DFT results

## Zn8S7Se in P3m1
PBE results
theoretical band gap: 1.81 eV

## SnGe3O8 in C2/m
r2SCAN+rVV10 results
theoretical band gap: 2.26 eV

## Ge2Si in P-3m1, trigonal
r²SCAN results
theoretical band gap: 0.75 eV

## GeCrTe3, 2D sheet, +3.2% biaxial strain in its plane
HSE06 results
theoretical band gap: 1.26 eV

## ZrO2 (zirconium dioxide) in P42/nmc, tetragonal, +1.12% shear strain between [110] and [001]
PBE results
theoretical band gap: 3.99 eV
expt.: unstrained ZrO2 (tetragonal, P42/nmc): band gap 5.8 eV

## SnSSe in Cm, monoclinic, +2% biaxial strain in the (001) plane
r2SCAN+D3(BJ) results
theoretical band gap: 1.08 eV
expt.: SnSSe (alloy, P-3m1): band gap 1.59 eV (nanostructure, diffuse reflectance)

## CdZnS2 in R3m, rhombohedral, on the lattice of CdZnSe2
HSE06@PBE results
theoretical band gap: 1.97 eV

## ScInAl2O6 in R3
r²SCAN results
theoretical band gap: 4.16 eV

## MgGeN2 in P3m1, -2.25% biaxial strain in the (0001) plane
GW (G0W0@PBE) results
theoretical band gap: 1.50 eV
expt.: MgGeN2 (Pna21): band gap 4.28 eV (film, optical transmittance)

## Y4P2S3 in P-6m2, hexagonal
PBE results
theoretical band gap: 0.00 eV

## Y2AlGaO6 in R3, rhombohedral
mBJ results
theoretical band gap: 5.54 eV

## Li2VNbO6 in R3, rhombohedral
HSE06 results
theoretical band gap: 3.91 eV

## Fe6CoPt in Amm2, orthorhombic
PW91 results
theoretical band gap: 0.00 eV

## SiGe11 in P3m1, trigonal
HSE03 results
remark: doubtful: the step to a band edge, which was taken from another method's bands, may not hold here
theoretical band gap: 0.22 eV

## MgZnHf2O6 in R3, rhombohedral, at 6 GPa
HSE06@PBE results
theoretical band gap: 6.54 eV

## Ag5PS4Cl2 in Amm2, orthorhombic, -1.6% biaxial strain in the (010) plane
PBE results
theoretical band gap: 1.38 eV
expt.: unstrained Ag5PS4Cl2 (Amm2): band gap 2.71 eV (powder, UV-vis-NIR diffuse reflectance)

## Ge2SSe in Pmn21, orthorhombic, at 3 GPa
PBE0@PBE results
theoretical band gap: 1.92 eV
expt.: Ge2SSe (alloy, Pnma) at ambient pressure: band gap 1.38 eV (polarised absorption and photoreflectance)

## Ba2TiSnO6 in P4mm, tetragonal, -1% biaxial strain in the (001) plane
HSEsol results
theoretical band gap: 3.80 eV

## TiNiGe half-Heusler
HSE06 results
theoretical band gap: 0.88 eV

## Ni2CN in P4/mmm, tetragonal, on the lattice of V2CN
PBE results
theoretical band gap: 0.00 eV

## Ge3Si in P-4m2, +1.5% shear strain between [100] and [001]
PBE results
remark: doubtful: the gap is so narrow that the bands may be crossed or inverted
theoretical band gap: 0.09 eV

## Mg2Ag3In3 in P-6m2, hexagonal
PBEsol results
theoretical band gap: 0.00 eV

## InGa3N4 in P3m1, trigonal
PBE0@PBE results
theoretical band gap: 2.08 eV
expt.: In0.25Ga0.75N (alloy, wurtzite, P63mc): band gap 2.71 eV (film, spectroscopic ellipsometry)

## YbH2 (ytterbium dihydride) in Pnma, orthorhombic, -2% uniaxial strain along [100]
PBEsol results
remark: 4f levels left out
theoretical band gap: 2.31 eV